DFT results

crystal & symmetry & case & method & mean atomic volume [Å^3/atom] & observed \\
\hline
Pd$_{3}$NiGe$_{2}$Si$_{2}$ & Pm & [100] axis strained uniaxially by -0.75% & MACE-MPA-0 (machine-learned potential) & 15 & - \\
rock-salt zirconium nitride & Fm-3m & biaxially strained by +1% in the (001) plane & PBE & 12 & unstrained ZrN (Fm-3m): volume = 11.99 Å³/atom (diffraction) \\
Cr2VTe4 & C2/m & - & PBEsol & 22 & - \\
InGaO$_{3}$ & P6$_{3}$/mmc & - & PBE & 12 & volume = 11.42 Å³/atom (diffraction) \\
Ag$_{2}$Cu$_{2}$Cl$_{3}$Br & Pmm2 & - & PBE & 20 & - \\
Hg3Bi & Fm-3m & - & PBEsol & 25 & - \\
CuPt-ordered GaAlAs$_{2}$ & R3m & [0001] axis strained uniaxially by -0.75% & r²SCAN & 23 & - \\
Ge$_{2}$SSe$_{3}$ & C2 & - & PET-OMat-S (machine-learned potential) & 29 & - \\
α-mercurous molybdate & C2/c & - & rev-vdW-DF2 & 17 & - \\
HZO & P-4m2 & - & PBE & 11 & - \\
Ta$_{2}$AsP & Imm2 & biaxially strained by +1% in the (001) plane & PET-OMat-S (machine-learned potential) & 17 & - \\
InBN2 & P-6m2 & - & rev-vdW-DF2 & 14 & - \\
gallium antimonide-I & - & - & PET-OMat-S (machine-learned potential) & 30 & - \\
Ca$_{2}$Hg$_{3}$Sn & R-3m & - & SevenNet-0 (machine-learned potential) & 27 & - \\
aluminium phosphate & I-4 & - & PET-MAD-S 1.6 (machine-learned potential) & 15 & volume = 12.94 Å³/atom (diffraction) \\
SrZn$_{13}$ & Fm-3c & biaxially strained by -1% in the (001) plane & MACE-MPA-0 (machine-learned potential) & 16 & unstrained SrZn13 (Fm-3c): volume = 16.37 Å³/atom (diffraction) \\